crystal, space group, case, experiment, method, remark, result
scandium indium gallium nitride (ScIn4GaN6), Cm, "neutral indium-site vacancy (V_In) (site 1 of 4), calculated in a cell of 36 atoms", -, HSE06, -, average nearest-neighbor outward relaxation at the defect site 0.222 Å; largest atomic shift in the host crystal 0.338 Å
Mg3HfTi2N6, C2/m, "(010) surface, 13.8 Å film", -, optB88-vdW, -, EA 3.70 eV
BaCaZnS3, Cmcm, "neutral Zn vacancy, 36-atom cell, from the pure elements", -, r2SCAN, -, ΔEf 4.08 eV
cobalt platinum oxide (CoPt2O6), P-31m, "(10-10) slab, thickness t = 13.2 Å", -, HISS, -, maximum atom-resolved spin moment 3.243 μ_B
MnAu4Ag, P4/mmm, "Ni substituting for Mn, 1 in 4", -, PBEsol, not the ground state, N(E) within ~0.4 eV of EF 0.383 states/eV per atom; near-EF spin polarization -24.00 %; total spin magnetic moment of the cell 12.78 μ_B; maximum atom-resolved spin moment 3.986 μ_B
strontium calcium manganese oxide (SrCaMnO4), I4mm, "neutral manganese-on-strontium antisite defect (Mn_Sr), calculated in a cell of 28 atoms", -, TM, doubtful, total spin magnetic moment of the cell 1 μ_B; maximum atom-resolved spin moment 4.412 μ_B
ZrPd3, I4/mmm, "neutral Pd-on-Zr antisite, 32-atom cell, Zr-rich", -, HSE06, doubtful: it includes the strain energy of another functional's geometry, ΔEf 4.07 eV
sodium magnesium iridium hydride (NaMgIrH6), F-43m, -, -, HSE06, -, calculated largest spacing between adjacent energy levels near the Fermi level 4.663 eV; calculated energy gap between occupied and unoccupied states 4.663 eV
CoLaOP, P4/nmm, -, -, PET-OMat-S (machine-learned potential), -, mean atomic volume 16.3 Å3/atom
rhombohedral perovskite AlBiO3, -, "niobium substitutional on bismuth (Nb_Bi), sublattice concentration 1/8", -, r2SCAN+rVV10, -, calculated largest spacing between adjacent energy levels near the Fermi level 2.500 eV
Pd-Ag compound Pd2Ag7, P-31m, -, -, r2SCAN, -, a-axis lattice constant 4.982 Å; lattice parameter c 6.965 Å
ytterbium copper arsenide (YbCuAs2), P4/nmm, -, -, r2SCAN, doubtful, ΔHf -0.79 eV atom⁻¹
monoclinic GaTe, C2/m, "mercury substitutional on gallium (Hg_Ga) (site 1 of 3), doped with 5.56% mercury", undoped GaTe (C2/m): band gap = 1.65 eV (micro-photoluminescence), LDA, -, calculated largest spacing between adjacent energy levels near the Fermi level 0.661 eV; calculated energy gap between occupied and unoccupied states 0.000 eV
RuTlOCl4, -, "neutral Ru vacancy in a sheet, 28-atom cell", -, r2SCAN, -, work function φ 7.04 eV
fcc Ni, -, "substitutional antimony dopant (Sb_Ni), sublattice concentration 1/27", -, r2SCAN, -, N(E) within ~0.4 eV of EF 1.170 states/eV per atom; near-EF spin polarization -71.91 %; maximum atom-resolved spin moment 0.814 μ_B
indium gallium telluride (InGa2Te3), Cm, "2D sheet, 1-layer", -, PET-OMat-S+D3(BJ) (machine-learned potential), -, energy of cleavage 0.30 J m⁻²